Formula	Space group	Case	Method	Mean atomic volume [Å^3/atom]	experiment
LaMg₂Cu₂	I4/mmm, no. 139	-	HSE06	21.7	-
Sr₂CaZn₃	P4/mmm, no. 123	-	PBEsol	26.4	-
monoclinic InSe	C2/m	-	MACE-MPA-0+D3(BJ) (machine-learned potential)	26.4	-
Mo2Si3C5	R3m	-0.5% uniaxial strain along [0001]	vdW-DF3-opt1	11.3	-
Ga₃As₂Sb	P6₃mc, no. 186	-	PBEsol	24.6	-
LaNiGe₃	I4mm, no. 107	-	MACE-MPA-0 (machine-learned potential)	19.2	-
rhombohedral BaTiO3	R3m	-2.4% uniaxial strain along [1-100]	r2SCAN	12.8	unstrained BaTiO3 (R3m): volume 12.84 Å³/atom (diffraction)
BaAuZn₂Ga	Imm2, no. 44	-	MACE-MPA-0 (machine-learned potential)	23.3	-
PdCoO₂ delafossite	-	uniaxially strained by -0.75% along [1-100]	MACE-MPA-0 (machine-learned potential)	10.9	-
Sr₂CuO₄	I4/mmm, no. 139	-	PBEsol	12.8	-
ordered In₀.₅Ga₀.₅Te	I4/mcm, no. 140	-	MACE-MPA-0 (machine-learned potential)	31.4	-
PbGe3C2	P3m1	at 5 GPa	PBEsol	16.8	-
BaMgAg₂V₂O₈	P-3, no. 147	uniaxially strained by +2.25% along [1-100]	HSE06	13.8	-
TiMo₃Ga₂C₂	P3m1, no. 156	-	SevenNet-l3i5 (machine-learned potential)	13.5	-
ordered Ge₀.₇₅Si₀.₂₅	P3m1, no. 156	+2% biaxial strain parallel to (0001)	Tersoff (force field)	22.6	-
silver indium diselenide (AgInSe₂)	R-3m, no. 166	uniaxially strained by +1.5% along [1-100]	r2SCAN+rVV10	22.3	unstrained AgInSe2 (I-42d): volume 27.00 Å³/atom (diffraction)
CrPt₂Pd	P4/mmm, no. 123	-	HSE12	14.9	-
Ca₄SnAs	P4/mmm, no. 123	-	BEEF-vdW	32.8	-
TiSi₂C₃	P3m1, no. 156	-	PET-OMAD-S (machine-learned potential)	11.2	-
Ta₃Ge₂Sn	P3m1, no. 156	-	PET-OMat-S (machine-learned potential)	21.5	-
CsH₂N	Cm, no. 8	+2% biaxial strain parallel to (100)	LDA	17.0	-
MgCu2Zn	Fm-3m	-	PET-OMAD-S (machine-learned potential)	13.4	-
SrNiSiGe₂	Fmm2, no. 42	-	PBEsol	17.9	-
ZrTe2	R-3m	-2.4% uniaxial strain along [11-20]	rVV10	32.0	-
ordered HgSe₀.₅Te₀.₅	R3m, no. 160	+3% biaxial strain parallel to (11-20)	HISS	32.8	-
Zn₂SnTe₂Se₂	P2, no. 3	pressurized to 4 GPa	N12	26.0	-
Sc₂GeS₄	R-3m, no. 166	-	r2SCAN+D3(BJ)	22.6	-
Zr3Cu	P4/mmm	-	PBEsol	19.5	-
PdAg	C2/m	-	HSE06	16.2	-
CoPtCu₁₀	C2/m, no. 12	-	PET-OMat-S (machine-learned potential)	12.1	-
VPtGa	F-43m, no. 216	-	vdW-DF3-opt1	16.5	-
ordered Mg₀.₅Zn₀.₅O	Cmmm, no. 65	-	r2SCAN	12.3	-